First-principles data

YZrNi₄Al₂ (space group P6̄m2)
functional: HSE12s+SOC
computed band gap: 0.00 eV

PbSn₅Se₆ (space group C2/m), strained +3.6% in shear between [001] and [010]
functional: r²SCAN
computed band gap: 0.00 eV

Ti₂TaVC₄ (space group P2/m)
functional: HSE06
computed band gap: 0.00 eV

YRh₂GaBC (space group Fmm2)
functional: PBEsol+DMFT
computed band gap: 0.00 eV

YScGe2O7 (space group C2)
functional: DD-RSH-CAM
computed band gap: 7.87 eV

Ga₅AlAs₄Sb₂ (space group Pmm2)
functional: SCAN
computed band gap: 0.27 eV

Sn3ZrSe8 (space group P-3m1)
functional: r2SCAN+rVV10
computed band gap: 0.72 eV

HfZrN₂O (space group I4mm)
functional: r2SCAN0
computed band gap: 3.91 eV

In2BiSbS2 (space group Cm)
functional: evGW0@r2SCAN
computed band gap: 1.58 eV

PbSnS₂ (space group Pmmn), same cell size and shape as PbSnSe₂
functional: revM06
computed band gap: 2.15 eV
observed: unstrained PbSnS2 (Pnma): optical gap 1.05 eV

AlScO₃ (space group P2₁/m)
functional: r²SCAN
computed band gap: 4.95 eV

ordered Ba₀.₅SrCa₁.₅SiCl₂ (space group C2)
functional: r²SCAN
computed band gap: 0.31 eV

CsRbAl2S4 (space group C2)
functional: PBE0
computed band gap: 5.10 eV

B₃AlP₃As (space group Amm2), under 4.5 GPa pressure
functional: HSE06
computed band gap: 0.35 eV

MgZn₅S₂Se₄ (space group Cm)
functional: r2SCAN0
computed band gap: 3.76 eV

Ag₂HgBr₂I₂ (space group P1)
functional: LAK
computed band gap: 1.70 eV

rhombohedral lanthanum ferrite (space group R3̄c), +2.4% biaxial strain in (0001), no Poisson relaxation
functional: PBEsol+SOC
computed band gap: 0.00 eV

ordered Cs₀.₅K₀.₅InO (space group Cm), strained +1.2% in shear between [001] and [010]
functional: HSE06
computed band gap: 1.25 eV

AlBAs₂ (space group R3m), under 5 GPa pressure
functional: HSE06
computed band gap: 1.10 eV

cubic strontium chloride, -4.5% biaxial strain in (001), no Poisson relaxation
functional: HSE06@PBE
computed band gap: 6.61 eV
observed: unstrained SrCl2 (Fm-3m): band gap 7.5 eV

Ba2SeH2 (space group P-3m1), at 4 GPa
functional: r2SCAN+D4
computed band gap: 2.29 eV

MnPt₇ (space group Fm3̄m)
functional: TPSS
remark: not the ground state
computed band gap: 0.00 eV

4H-silicon carbide
functional: RS-DDH
computed band gap: 3.27 eV
observed: band gap 3.28 eV (4H, 300 K)

Ca3N2 (space group P-3m1), +2.4% biaxial strain in the (10-10) plane, other dimensions held
functional: r²SCAN
computed band gap: 2.03 eV
observed: unstrained Ca3N2 (α, anti-bixbyite, Ia-3): band gap 1.55 eV

YMn2Sn2 (space group I4/mmm), on the lattice of YMn2Ge2
functional: BEEF-vdW
computed band gap: 0.00 eV

Bi4As2Se3 (space group P-3m1)
functional: HSE06+D3
computed band gap: 0.75 eV

Ti₃N (space group R3̄c)
functional: vdW-DF3-opt2
computed band gap: 0.00 eV

Cd2ZnSe3 (space group P3m1)
functional: HSE06
computed band gap: 1.58 eV
observed: Cd2ZnSe3 (alloy, P63mc): band gap 1.99 eV (295 K, photoluminescence)

PbCd3Zn2Se6 (space group Cm)
functional: GW (G0W0@r2SCAN)
computed band gap: 2.23 eV

Al₃PAs₂ (space group I4̄m2), +2% biaxial strain in (001), no Poisson relaxation
functional: HSE06
computed band gap: 2.11 eV

ordered PtCdS₀.₅Se₁.₅ (space group R3m)
functional: optB88-vdW
computed band gap: 0.00 eV

ordered In₀.₇₅Al₀.₂₅P₀.₅As₀.₅ (space group P3m1), [11̄00] axis strained by -4.5%, remaining dimensions unchanged
functional: RS-DDH+SOC
computed band gap: 0.94 eV